Calculated properties

| Crystal | Space group | Case | Method | Remark | Result | measured |
|---|---|---|---|---|---|---|
| LiLa2AuO2S2 | P-4m2, No. 115 | - | vdW-DF2 | - | mh* (harmonic average over directions) 0.740 mₑ | - |
| delafossite AgAlO2 | R-3m | - | HSE06 | doubtful | mh* (harmonic average over directions) 1.103 mₑ | - |
| SnGeSe4 | P2221 | 2 + 2 superlattice | PBEsol | - | mh* (harmonic average over directions) 0.372 mₑ; VRH shear modulus G 8.47 GPa; VRH Young's modulus 21.46 GPa; median optical transition energy 4.201 eV; ν (Hill average) 0.268; longitudinal sound speed in the polycrystalline material 2.334 km s⁻¹ | - |
| HfGeO4 | I41/a | - | WC | doubtful | mh* (harmonic average over directions) 1.383 mₑ | - |
| SrCaMo2O8 | P-1 | 2 + 2 superlattice | MS-PBEl | - | mh* (harmonic average over directions) 2.451 mₑ | - |
| Ba2H2O2BrCl | P3m1, No. 156 | m/n superlattice, m = 1, n = 1 | r2SCAN | doubtful | mh* (harmonic average over directions) 4.189 mₑ | - |
| Ga4Se3STe2 | Cm, No. 8 | - | PBEsol | - | mh* (harmonic average over directions) 0.388 mₑ | - |
| Ba2SrMgSe2S2 | Pm, No. 6 | m/n superlattice, m = 3, n = 3 | r2SCAN | - | mh* (harmonic average over directions) 0.666 mₑ | - |
| Pb2Sn4S4TeSe | Cm, No. 8 | m/n superlattice, m = 2, n = 2 | r2SCAN | - | mh* (harmonic average over directions) 0.360 mₑ | - |
| In2AlGaSe6 | R3m, No. 160 | m/n superlattice, m = 1, n = 1 | r2SCAN | - | mh* (harmonic average over directions) 0.734 mₑ | - |
| Cs2CaMgSb2 | P-4m2 | - | r2SCAN | - | mh* (harmonic average over directions) 0.881 mₑ; VRH shear modulus G 10.35 GPa; VRH Young's modulus 26.34 GPa; elastic constant C11 40.87 GPa; elastic constant C12 9.30 GPa; elastic constant C13 11.95 GPa | - |
| ordered ZnSe0.5S0.5 | P-4m2, No. 115 | m/n superlattice, m = 1, n = 1 | HSE06 | - | mh* (harmonic average over directions) 0.361 mₑ | - |
| CaMgPb2P4 | I-4, No. 82 | m/n superlattice, m = 1, n = 1 | r2SCAN | - | mh* (harmonic average over directions) 0.335 mₑ | - |
| 3C-silicon carbide | F-43m, No. 216 | - | GFN1-xTB (tight binding) | - | mh* (harmonic average over directions) 0.725 mₑ | hole mass = 0.45 m_e (3C) |
| ordered Ge0.25Si0.75 | I-42d, No. 122 | - | LMBJ | - | mh* (harmonic average over directions) 0.229 mₑ | - |
| Sr2MgZnP2F2 | P-4m2, No. 115 | m/n superlattice, m = 1, n = 1 | mBEEF | - | mh* (harmonic average over directions) 0.587 mₑ; median optical transition energy 5.163 eV | - |
| Al2SeSBrCl | Pm, No. 6 | m/n superlattice, m = 2, n = 2 | TPSS | - | mh* (harmonic average over directions) 1.147 mₑ; median optical transition energy 7.497 eV | - |
| Ag2InGaO4 | P2/m | 1 + 1 superlattice | LDA | - | mh* (harmonic average over directions) 0.691 mₑ | - |
| ordered Sc0.5Ga0.5N | Pmc21, No. 26 | - | TASK | doubtful | mh* (harmonic average over directions) 2.870 mₑ | - |
| chalcopyrite copper gallium telluride | I-42d, No. 122 | - | HSE06 | - | mh* (harmonic average over directions) 0.227 mₑ | CuGaTe2 (I-42d): hole mass = 0.65 m_e (powder, doped, 300 K, density-of-states mass from measured Seebeck and Hall data) |
| Sr3MgSe2S2 | P4mm, No. 99 | m/n superlattice, m = 2, n = 2 | r2SCAN | - | mh* (harmonic average over directions) 0.527 mₑ | - |
| CsRbMg2Sb2 | P4mm, No. 99 | - | EV93 | - | mh* (harmonic average over directions) 0.543 mₑ | - |
| Cs2Au2TeSe | Amm2, No. 38 | m/n superlattice, m = 1, n = 1 | PBEsol | - | mh* (harmonic average over directions) 0.673 mₑ | - |
| delafossite CuGaO2 | R-3m | - | PBEsol | doubtful | mh* (harmonic average over directions) 1.431 mₑ | - |